DFT results

According to HSEsol, orthorhombic CuGeO₃ (space group Pmma) has a formation enthalpy of -1.37 eV per atom. At the DFT-PBE level, cubic perovskite KMnF3 (space group Pm-3m) shows a polycrystalline shear modulus G of 25.9 GPa, a tensile modulus (isotropic) of 67.8 GPa, an aggregate Poisson's ratio of 0.309, a C11 of 99.9 GPa, a C12 of 38.7 GPa and a C13 of 38.7 GPa. Experimentally, KMnF3 (Pm-3m) has a shear modulus of 30.96 GPa (cubic perovskite, 298 K, Hill average of single-crystal elastic constants, ultrasonic pulse), a Poisson's ratio of 0.294 (perovskite, single crystal, 298 K, Hill average of single-crystal constants, ultrasonic pulse), a C11 of 114.6 GPa (perovskite, single crystal, 298 K, Brillouin light scattering) and a C12 of 40.5 GPa (perovskite, single crystal, 298 K, Brillouin light scattering). According to r2SCAN+rVV10, TiOCl (space group Pmmn) has a calculated E_g^dir of 0.33 eV. Measurements on it find a band gap of 2.0 eV (orthorhombic FeOCl type, optical spectroscopy). According to PBE+D3, RhTi (space group P4/mmm) has an a-axis length of 2.925 angstrom and a cell length c of 3.375 angstrom. Measurements on it find a = 2.988, c = 3.35 Å (diffraction). According to DFT-r2SCAN, ThSi2 (space group P6/mmm) has a formation enthalpy of -0.63 eV per atom. When ThSi2 (P6/mmm) is measured, the formation enthalpy is -174.1 kJ/mol (hexagonal, 298 K). At the DFT-HSE06 level, galaxite (Al₂MnO₄) shows a calculated E_g^dir of 4.61 eV. At the DFT-r2SCAN level, C14 Mn₂Nb shows a formation enthalpy of -0.05 eV per atom. Measurements on it find a formation enthalpy of -45.2 kJ/mol (at 298 K, by drop calorimetry). According to DFT-r2SCAN, Cu₂Y (space group Imma) has a mean atomic volume of 17.7 A^3/atom. As measured, it has a volume of 18.07 Å³/atom (diffraction). According to LAK, FeBiBa₂S₅ (space group Pnma) has a spin magnetic moment μ_S on the iron atom of 3.64 μ_B. Experiment gives it an ordered moment of 3.78 μB (for Fe, at a low temperature, by neutron diffraction, on a powder). At the DFT-r2SCAN level, rock salt LaP shows an a-axis length of 6.071 angstrom. In experiments on LaP (Fm-3m), a = 6.025 Å (X-ray diffraction). According to PBE0, delafossite LaCuO2 (space group R-3m) has a mean atomic volume of 18.1 A^3/atom. In experiments on it, the volume is 18.10 Å³/atom (diffraction). At the PBEsol-1/2 level, rock-salt BaTe (space group Fm-3m) (on the r2SCAN+rVV10 structure) shows a calculated E_g^dir of 3.35 eV. At the r2SCAN0 level, beta-FeNaO₂ shows a calculated E_gap of 5.83 eV. At the DFT-HSE06 level, Tl3TaS4 (space group I-43m) shows an a-axis length of 7.804 angstrom. Experiment gives it a = 7.67 Å (diffraction). According to OFR2, TmZn (space group Pm-3m) has a C33 of 110 GPa, a C44 of 54.3 GPa and a C66 of 54.3 GPa. Measurements on TmZn (Pm-3m) find a C44 of 52.2 GPa (300 K). According to HSE06+D3, alpha-Ti (space group P6₃/mmc) has a characteristic Debye temperature Θ of 522 K. In experiments on Ti (P63/mmc), the Debye temperature is 420 K (hcp, determined near 4 K). At the r2SCAN0 level, rock salt EuS shows a spin magnetic moment μ_S on the europium atom of 6.91 μ_B. At the PBE+D3 level, A15 AlMo₃ shows a formation enthalpy of -0.25 eV per atom. At the PBE0 level, SnCs₂I₆ double perovskite (remark: without LO-TO splitting) shows a highest optical phonon frequency at Γ of 163 cm^-1. According to rev-vdW-DF2, fluorite EuF₂ has a transverse optical phonon frequency at the Γ point of 173 cm^-1. Measurements on it find a zone-centre TO phonon of 194 cm⁻¹ (fluorite, infrared-active F1u mode). At the rev-vdW-DF2 level, monoclinic Ga₂O₃ shows a polycrystalline shear modulus G of 70.6 GPa, a tensile modulus (isotropic) of 185 GPa, an aggregate Poisson's ratio of 0.309, a C11 of 214 GPa, a C12 of 111 GPa and a C13 of 122 GPa. Measurements on Ga2O3 (C2/m) find a shear modulus of 88 GPa (β, Voigt average from measured single-crystal stiffnesses), a Young's modulus of 228 GPa (β, Voigt average from measured single-crystal stiffnesses) and a Poisson's ratio of 0.295 (β, single crystal). According to r2SCAN-L, cubic SrF₂ (space group Fm3̄m) has an a-axis length of 5.792 angstrom. In experiments on SrF2 (Fm-3m), a = 5.8 Å. According to OFR2, Td-WTe₂ has a spin magnetic moment μ_S on the tungsten atom of 0.00 μ_B. At the AM05 level, Pb₂Nb₂O₁₅Se₄ (space group C2/c) shows an a-axis length of 26.768 angstrom, a unit-cell parameter b of 7.138 angstrom, a cell length c of 7.730 angstrom and a unit cell parameter beta of 94.23 °. At the DFT-r2SCAN level, Ba2B10O17 (space group P-1) shows a formation enthalpy of -2.76 eV per atom. At the r2SCAN+rVV10 level, Rh2S3 (space group Pbcn) shows a mean atomic volume of 15.6 A^3/atom. When it is measured, the volume is 15.54 Å³/atom (diffraction). At the revPBE+D3 level, β-PbF₂ shows a calculated E_gap of 4.52 eV. As measured, it has a band gap of 5.0 eV (cubic). At the B3LYP level, cubic ZrC shows a B_0 of 224 GPa. Experiment gives it a bulk modulus of 206 GPa (298 K). At the DFT-PBEsol level, NaCaB₅O₆(OH)₆·5H₂O (space group P1̄) shows an a-axis length of 6.549 angstrom, a unit-cell parameter b of 8.636 angstrom, a cell length c of 12.671 angstrom, an interaxial angle alpha of 104.72 °, a unit cell parameter beta of 90.61 ° and a lattice angle γ of 108.24 °. According to BEEF-vdW, CoLaGe₃ (space group I4mm) has a spin magnetic moment μ_S on the cobalt atom of 0.00 μ_B. At the PBE+D3 level, WNa₂O₄ (space group Fd3̄m) shows a low-frequency dielectric constant of 5.9. When it is measured, the static permittivity is 5.7 (ceramic, microwave frequency, cold sintered, optimised sintering and heat treatment). According to HISS, rutile-type MgH₂ (at the r2SCAN geometry) has a calculated E_gap of 5.48 eV.